Compound & Space group & Case & lab value & Method & Calculated electronic band gap [eV] \\
\hline
As1 Be1 Li1 & P6$_{3}$mc & - & - & HSE06 & 1.9 \\
Rh2 Sr1 Zn2 & I4/mmm & - & - & HSE06 & 0.0 \\
Ba1 Li1 P1 & P6$_{3}$/mmc & (11-20) surface, 9.0 Å thick layer & - & r2SCAN & 1.1 \\
CuNiSbS3 & P212121 & - & - & HISS & 2.2 \\
W3Cr2 & P4/mmm & - & - & HSEsol & 0.0 \\
iridium oxide & P4$_{2}$/mnm & - & band gap 0 eV (rutile, metallic, no gap) & HSE06 & 0.0 \\
InGa3N2As2 & Cm & (010) surface, 3.6 Å film & - & HSE06 & 2.7 \\
Si1 Sn1 & Fmmm & - & - & rev-vdW-DF2 & 0.0 \\
La1 Rb1 S2 & R-3m & (11-20) surface, 6.4 Å thick layer & La1 Rb1 S2 (R-3m): optical gap 3.84 eV (at room temperature, from photoluminescence excitation spectra, on an Eu-doped single crystal) & GW (G0W0 from r²SCAN) & 4.2 \\
As1 Sc1 Sr1 & P4/nmm & (100) surface, 14.9 Å thick layer & - & HSE06 & 0.0 \\
HfTiN2 & C2/m & (100) surface, 9.3 Å film & - & LDA & 0.0 \\
Ge1 Mn1 Y1 & P4/nmm & (001) surface, 14.3 Å thick layer & - & HSE06 & 0.0 \\
Al3 As4 Ga5 P4 & P-1 & - & - & HISS+SOC & 0.0 \\
K3 S4 W1 & I-43m & (001) surface, 19.0 Å thick layer & - & PBEsol & 0.0 \\
ScMnSi & P4/nmm & - & - & HISS & 0.0 \\
Hf1 Pd4 Pt3 & Immm & (010) surface, 8.0 Å thick layer & - & HSE06 & 0.0 \\